DFT-r2SCAN gives a neutral Ta-site vacancy (6-fold site) in trigonal Ta<sub>3</sub>Ti<sub>3</sub>C<sub>4</sub>Si<sub>2</sub> in P-3m1 (48-atom supercell, referenced to the pure elements) a defect formation energy of 5.74 eV.
r2SCAN+D3(BJ)+SOC predicts that a neutral Sb-site vacancy (next to 1 Al and 3 Ga) in monoclinic AlGa<sub>2</sub>Sb<sub>3</sub> in Cm (36-atom supercell, referenced to the pure elements) (remark: doubtful: it includes the strain energy of another functional's geometry) has a defect formation energy of 3.37 eV.
DFT-HSE06 gives the cubic TlHg(110) surface in Pm-3m (film 13.3 angstroms in thickness) (remark: doubtful) a work function φ of 3.62 eV.
SevenNet-0 (machine-learned potential) gives AuCoS2 in R-3m a lowest zone-center optical phonon frequency (negative if imaginary) of 63.02 cm⁻¹.
OFR2 gives a sheet of Sn4PtS8Se2 in Cm (2 layers) (remark: doubtful: the reference from which the result counts may be unsound) an IP of 6.12 eV.
DFT-PBEsol gives a neutral Al vacancy in NiAl in I41/amd (36-atom cell) a density of electronic states g(E) within roughly 0.4 eV on either side of the Fermi level of 0.384 states/eV per atom.
DD-PBE0 predicts that monoclinic YLiI<sub>2</sub>Br<sub>2</sub> in P2/m has a calculated bandgap of 4.23 eV.
DFT-r2SCAN predicts that Si substituting for Ga in Ba2Pt3Ga in Pmm2 (1 in 4) has a substitution energy of -0.27 eV.
DFT-r2SCAN predicts that triclinic Co<sub>3</sub>Fe<sub>3</sub>Mn<sub>2</sub>Hf<sub>4</sub> in P-1 (remark: doubtful) has an excess enthalpy over a mechanical mixture of R-3m Hf<sub>2</sub>MnCo<sub>3</sub> and R-3m Hf<sub>2</sub>MnFe<sub>3</sub> of -21.92 meV atom⁻¹.
optPBE-vdW gives the trigonal CoLaPoO<sub>6</sub>(11-20) surface in P312 (film 10.4 angstroms in thickness) a conduction band minimum below the vacuum level of 5.66 eV.
When GaAu (Pnma) is measured, a = 6.267, b = 3.421, c = 6.397 Å (diffraction, on the paper's own axes). DFT-r2SCAN gives orthorhombic GaAu in Pnma a unit-cell parameter a of 6.086 angstrom, a unit-cell edge length b of 3.662 angstrom, a c-axis length of 6.365 angstrom, a density ρ of 12.49 g/cm³, an average distance from each atom to its closest neighbor of 2.600 angstrom and a shortest interatomic contact of 2.600 angstrom.
In the lab, bulk Mn (phase not stated) shows a band gap of 0 eV (a metal, no gap). DFT-HSE06 gives the rhombohedral manganese(0001) surface in R-3m (film 9.9 angstroms in thickness) a calculated bandgap of 0.00 eV.
DFT-PBEsol predicts that La4AgPdNi6As8 in I-42m has a formation enthalpy of -0.89 eV per atom.
DFT-PBEsol predicts that the orthorhombic In<sub>2</sub>Pd(010) surface in Fddd (film 9.8 angstroms in thickness) has a density of electronic states g(E) within roughly 0.2 eV on either side of the Fermi level of 0.383 states/eV per atom.
DFT-PBEsol predicts that Ta5Mo2 in C2/m has a θ<sub>D</sub> from elastic constants of 296.1 K.
PBEsol+DMFT gives the (110) surface of CrTaC2 in P4/mmm (4.3 Å film) a calculated bandgap of 0.00 eV.
DFT-HSE06 gives trigonal Al<sub>2</sub>V<sub>3</sub>HfC<sub>2</sub> in P3m1 a density of electronic states g(E) within roughly 0.4 eV on either side of the Fermi level of 0.371 states/eV per atom.
r2SCAN+SOC gives the (010) surface of V5Ru6Zn in Cmmm (18.9 Å film) a density of electronic states g(E) within roughly 0.2 eV on either side of the Fermi level of 0.871 states/eV per atom.
WC gives the (100) surface of ScPd5Ag2 in I4/mmm (4.0 Å film) a work function φ of 4.51 eV.
vdW-DF3-opt2 gives the neutral Sr self-interstitial in tetragonal LaSrSi<sub>4</sub> in I-4m2 (30-atom supercell, referenced to the pure elements) (remark: doubtful: it includes the strain energy of another functional's geometry) a defect formation energy of 4.24 eV.
DFT-HSE06 gives S replacing Se (next to 2 Sn and 1 V) in a sheet of SnVSe<sub>4</sub> (x_S = 6.25%) (remark: doubtful: this k-mesh is coarse for a metal) a work function φ of 6.19 eV.
DFT-r2SCAN gives Pt replacing Ni in tetragonal CuNi<sub>2</sub>Ti in P4/mmm (x_Pt = 25%) a density of electronic states g(E) within roughly 0.4 eV on either side of the Fermi level of 0.444 states/eV per atom.
DFT-HSE06 gives Zn replacing Cd (site 1 of 3) in rhombohedral Hg<sub>2</sub>Cd<sub>3</sub>S<sub>2</sub>Se<sub>3</sub> in R3m (x_Zn = 16.7%) a calculated largest eigenvalue gap in the neighborhood of the Fermi level of 0.787 eV and a calculated E<sub>LUMO</sub> − E<sub>HOMO</sub> of 0.787 eV.
r2SCAN+SOC predicts that orthorhombic Ga<sub>2</sub>AuMgBa in Imm2 has a formation enthalpy of -0.57 eV per atom.
DFT-r2SCAN predicts that the hexagonal Co<sub>3</sub>Ti<sub>2</sub>Ge(10-10) surface in P6<sub>3</sub>/mmc (film 12.5 angstroms in thickness) has a work function φ of 4.20 eV.
DFT-r2SCAN predicts that orthorhombic CdPb<sub>2</sub>Te<sub>3</sub> in Immm has a unit-cell parameter a of 4.498 angstrom, a unit-cell edge length b of 6.467 angstrom, a c-axis length of 13.46 angstrom, a density ρ of 7.717 g/cm³, an average distance from each atom to its closest neighbor of 3.117 angstrom and a shortest interatomic contact of 3.047 angstrom.
DFT-HSE06 predicts that the (010) surface of Pb5S2SeTe2 in Imm2 (12.4 Å film) has a conduction band minimum below the vacuum level of 3.14 eV.
r2SCAN+rVV10 gives tetragonal InPt<sub>9</sub>TiHf in I4/mmm a density of electronic states g(E) within roughly 0.4 eV on either side of the Fermi level of 0.393 states/eV per atom.
DFT-r2SCAN predicts that the monoclinic Mg<sub>3</sub>SSe<sub>2</sub>(010) surface in Cc (film 12.4 angstroms in thickness) has a surface energy σ of 0.60 J m-2.
DFT-r2SCAN predicts that the tetragonal Pd<sub>2</sub>Ge(101) surface in I4/mmm (film 13.3 angstroms in thickness) has a surface energy σ of 0.94 J m-2.
DFT-PBEsol predicts that the (110) surface of LaYAg2 in Fm-3m (10.4 Å film) has a density of electronic states g(E) within roughly 0.2 eV on either side of the Fermi level of 1.024 states/eV per atom.
HISS gives the monoclinic AlCdCuS<sub>3</sub>(010) surface in Cm (film 7.6 angstroms in thickness) (remark: doubtful: it includes the strain energy of another functional's geometry) a surface energy σ of 0.49 J m-2.